{"formula": "PtMoSe4", "sg": "#10", "xc": "rVV10", "remark": "not the ground state", "volume per atom [Å³/atom]": 22.3}
{"formula": "D019 Co3Mo", "sg": "#194", "xc": "PET-OMat-S (machine-learned potential)", "formation energy [eV atom⁻¹]": -0.07, "observed": "formation enthalpy -21.2 kJ/mol (298 K, solid-electrolyte emf data)"}
{"formula": "Au4N3Br2Cl", "sg": "#5", "case": "+1.5% uniaxial strain along [100]", "xc": "PBE", "remark": "doubtful", "electronic density of states near the Fermi level (within about 0.2 eV) [states/eV per atom]": 0.298}
{"formula": "Zn2K", "sg": "#227", "xc": "PBE+D3(BJ)", "formation energy [eV atom⁻¹]": 0.16}
{"formula": "Mn2Dy3B3C3", "sg": "#176", "xc": "PBE", "volume per atom [Å³/atom]": 13.3}
{"formula": "Cd5S4Se", "sg": "#160", "xc": "LDA", "harmonic mean of the directional hole effective masses [mₑ]": 0.305}
{"formula": "antifluorite Mg2Ge", "sg": "Fm-3m", "xc": "HSE06@PBE", "calculated minimum direct band gap [eV]": 1.694, "observed": "smallest direct gap 1.64 eV"}
{"formula": "InAlO3", "sg": "R-3c", "xc": "PBE", "harmonic mean of the directional hole effective masses [mₑ]": 1.836, "shear modulus (VRH average) [GPa]": 71.92, "Young's modulus E in the Hill approximation [GPa]": 190.5, "elastic stiffness coefficient c11 [GPa]": 310.7, "elastic stiffness coefficient c12 [GPa]": 209.0}
{"formula": "Cd3SiGe2N6", "sg": "#12", "xc": "PBEsol", "remark": "doubtful", "harmonic mean of the directional hole effective masses [mₑ]": 0.629}
{"formula": "WAl2NbCo8", "sg": "P3m1", "xc": "PBEsol", "density [g cm⁻³]": 9.543, "mean distance to the closest neighbouring atom [Å]": 2.408, "a-axis length [Å]": 4.624, "cell length c [Å]": 7.537, "average W-site bond length (16 nearest neighbors) [Å]": 2.731}
{"formula": "CuAl2", "sg": "I4/mmm", "case": "+2.4% biaxial strain in the (001) plane, other dimensions held", "xc": "MACE-MPA-0 (machine-learned potential)", "energy relative to the unstrained structure [meV/atom]": 9.987, "average in-plane normal stress (+ tensile, − compressive) [GPa]": 4.310}
{"formula": "CdSnO2", "sg": "#11", "xc": "r²SCAN+rVV10", "calculated electronic band gap [eV]": 0.70}
{"formula": "SiGe", "sg": "#119", "xc": "PET-OMat-S (machine-learned potential)", "volume per atom [Å³/atom]": 17.4}
{"formula": "Zr2SrBaO6", "sg": "#123", "case": "+2% biaxial strain in the (001) plane", "xc": "PBEsol", "remark": "doubtful", "harmonic mean of the directional hole effective masses [mₑ]": 1.274}
{"formula": "fcc Al", "case": "at 4 GPa", "xc": "revTPSS", "electronic density of states near the Fermi level (within about 0.2 eV) [states/eV per atom]": 0.375, "⟨vF⟩ [10⁵ m/s]": 14.67}
{"formula": "K2TeCl6", "sg": "Fm-3m", "case": "at 1 GPa", "xc": "r2SCAN", "volume per atom [Å³/atom]": 27.7, "observed": "K2TeCl6 (Fm-3m) at ambient pressure: volume 28.96 Å³/atom (diffraction)"}
{"formula": "VTaH", "sg": "#8", "xc": "PBEsol", "a-axis length [Å]": 4.602, "cell length b [Å]": 3.222, "cell length c [Å]": 4.481, "density [g cm⁻³]": 11.64, "mean distance to the closest neighbouring atom [Å]": 1.829, "conventional unit cell angle β [deg]": 90.19}
{"formula": "Ni4CoSi10", "sg": "#71", "xc": "r2SCAN", "formation energy [eV atom⁻¹]": -0.39}
{"formula": "Cd4PTe2Br", "sg": "#25", "xc": "PBE", "remark": "doubtful: the gap is so narrow that the bands may be inverted", "harmonic mean of the directional hole effective masses [mₑ]": 0.329}
{"formula": "SnHfSr2O6", "sg": "#123", "case": "at 6 GPa", "xc": "PBEsol", "remark": "doubtful", "harmonic mean of the directional hole effective masses [mₑ]": 1.274}
{"formula": "ZnCd2MgS4", "sg": "#6", "case": "+1.2% biaxial strain in the (001) plane", "xc": "PBEsol", "harmonic mean of the directional hole effective masses [mₑ]": 0.456, "energy relative to the unstrained structure [meV/atom]": 1.833, "average in-plane normal stress (+ tensile, − compressive) [GPa]": 1.078}
{"formula": "Ge15Si", "sg": "#156", "case": "+1.2% biaxial strain in the (0001) plane", "xc": "PBE", "out-of-plane strain normal to (0001) [%]": -0.488}
{"formula": "wurtzite GaAs", "xc": "WC", "calculated electronic band gap [eV]": 0.30, "observed": "GaAs (zincblende, F-43m): band gap 1.42 eV (300 K, spectroscopic ellipsometry)"}
{"formula": "Al4SbAs3", "sg": "Amm2", "xc": "PBE", "volume per atom [Å³/atom]": 25.5}
{"formula": "SnAl3", "sg": "#194", "xc": "LDA", "electronic density of states near the Fermi level (within about 0.2 eV) [states/eV per atom]": 0.507}
{"formula": "Co4Fe9Mn3", "sg": "#47", "case": "+1.5% uniaxial strain along [001]", "xc": "PBEsol", "net spin moment [μB/atom]": 2.06}
{"formula": "Mg4S2SeTe", "sg": "Imma", "case": "Imma order with 46% unlike pairs", "xc": "PET-OMat-S (machine-learned potential)", "formation energy [eV atom⁻¹]": -1.16}
{"formula": "willemite-II Si3N4", "sg": "#220", "case": "+1% biaxial strain in the (001) plane", "xc": "GFN1-xTB (tight binding)", "volume per atom [Å³/atom]": 10.5, "observed": "unstrained Si3N4 (P63/m): volume 10.40 Å³/atom (295 K, diffraction)"}
{"formula": "GaMn3N", "sg": "#221", "case": "+1% biaxial strain in the (001) plane", "xc": "PBE", "density [g cm⁻³]": 7.574, "mean distance to the closest neighbouring atom [Å]": 2.048, "shortest Mn–neighbor distance in the first coordination shell [Å]": 1.877, "longest Mn bond length in the first coordination shell [Å]": 1.905, "out-of-plane strain normal to (001) [%]": -0.513}
{"formula": "TiMoCN", "sg": "R3m", "xc": "PET-OMat-S (machine-learned potential)", "volume per atom [Å³/atom]": 10.1}
{"formula": "CoRu3", "sg": "#187", "case": "-1% biaxial strain in the (0001) plane", "xc": "LDA", "electronic density of states near the Fermi level (within about 0.2 eV) [states/eV per atom]": 1.192, "⟨vF⟩ [10⁵ m/s]": 3.690}
{"formula": "In3Co", "sg": "#194", "xc": "SevenNet-0 (machine-learned potential)", "formation energy [eV atom⁻¹]": 0.23}